Calculated properties

BaSrZrTiO6 in Pmm2
functional: PW91
remark: doubtful
hole eff. mass (directional harmonic avg.): 1.255 m₀

ordered W0.5Mo0.5N in Imm2, no. 44, uniaxial strain ∥ [100]: -1%
functional: r²SCAN
longest Mo–X distance (X = first-shell neighbor): 2.202 angstrom
mean strain normal to the load axis: 0.186 %

indium phosphide, +3% biaxial strain parallel to (001), zero out-of-plane strain
functional: GGA-PBEsol
lowest optical-branch frequency at the BZ center (negative for an imaginary mode): 274.3 cm⁻¹

CdGeSb2Se5 in P3m1, no. 156, +1% biaxial strain parallel to (0001), zero out-of-plane strain
functional: rev-vdW-DF2
average nearest-neighbor distance: 2.832 angstrom
shortest bond length from Cd to its first coordination sphere: 2.847 angstrom
longest Cd–X distance (X = first-shell neighbor): 2.862 angstrom

CoPt in Pm-3m, no. 221, at the lattice parameters of CoFe
functional: revTPSS
average DOS within approximately ±0.2 eV of the Fermi level: 1.633 states/eV per atom
spin polarization P close to the Fermi level: -55.64 %
largest atomic spin magnetic moment: 1.601 Bohr magnetons
observed: CoPt (P4/mmm): ordered moment 1.7 μB (for Co, on a powder)

Mg2Cd2SSeTe2 in Pmm2, +0.5% biaxial strain in the (001) plane
functional: HSE06@PBE
theoretical band gap: 1.88 eV

BiGe2SbTe5 in R3m, no. 160
functional: LDA
remark: doubtful: the gap is so narrow that the bands may be inverted
CBM effective mass: 0.17 m₀

InS, sheet, -1.2% uniaxial strain along a shortest lattice vector
functional: GGA-PBEsol
CBM effective mass: 0.24 m₀

B3Ir2 in C2/m, no. 12, uniaxial strain ∥ [001]: -1.5%
functional: r²SCAN
mean atomic volume: 10.1 Å³/atom

double perovskite barium zinc tungstate, uniaxial strain ∥ [110]: -2.4%
functional: HSE06@PBE
theoretical band gap: 4.79 eV

LaTaTe in P4/nmm, no. 129, at 4 gigapascals
functional: r²SCAN
theoretical band gap: 0.00 eV

In2O2Te in I4/mmm
functional: r²SCAN
formation enthalpy: -1.08 eV/atom

FeBC in P63mc
functional: PET-OMat-S (machine-learned potential)
mean atomic volume: 7.8 Å³/atom

α-silicon nitride, -1.5% isotropic strain within the (11-20) plane
functional: HSE06@PBE
theoretical min. direct gap: 6.022 eV
observed: unstrained Si3N4 (P31c): optical gap 5.6 eV (powder, diffuse reflectance edge)

cubic HfO2 in Fm-3m
functional: r²SCANh
theoretical band gap: 5.15 eV
observed: HfO2 (monoclinic, P21/c): band gap 6.0 eV (approximate)

wurtzite InN in P63mc, +3% biaxial strain in the (0001) plane
functional: GGA-PBEsol
lowest optical-branch frequency at the BZ center (negative for an imaginary mode): 89.58 cm⁻¹